Computed values

[DD-RSH-CAM] CBr3F (space group Pnma), at 1.5 GPa: computed Eg^dir = 6.259 eV
[PBEsol] FIPb, isolated sheet, uniaxial ΔL/L0 = -1% along the in-plane direction orthogonal to a shortest lattice vector: strain energy = 0.513 meV per atom, σ2D (uniaxial, tensile positive) = -0.462 N/m
[r2SCAN] trigonal Al3NiRh2 (space group P-3m1): density of states N(E) averaged over approximately EF ± 0.2 eV = 0.594 states/eV per atom
[LDA+U] tetragonal zirconium titanate (space group I4_1md), under 3 GPa: computed band gap = 2.65 eV; vs observed: ZrTiO4 (alloy, Pbcn) at ambient pressure: band gap 3.65 eV (diffuse reflectance at room temperature)
[PET-OMat-S (machine-learned potential)] trigonal Fe5S6 (space group P-31c) (remark: without LO-TO splitting): highest Γ-point phonon frequency = 363 cm-1
[r2SCAN] Sr2AsBr (space group R-3m): computed band gap = 1.77 eV
[r2SCAN] LiCd2AlTe4 (space group I-42m): V/N = 32.5 A^3/atom
[MACE-MPA-0 (machine-learned potential)] L10 FePd (remark: not the ground state): V/N = 14.0 A^3/atom
[PBEsol] orthorhombic CuKS (space group Cmcm): V/N = 21.1 A^3/atom
[r2SCAN] monoclinic Au2In (space group C2/m): V/N = 19.5 A^3/atom
[SOGGA] cubic Mn3MoSe4 (space group P-43m), keeping the MoMn3Te4 lattice (remark: doubtful): net spin moment = 1.37 Bohr magnetons per atom
[HSE06] WRu2Pt (space group Amm2), -1% biaxial strain in the (001) plane: computed band gap = 0.00 eV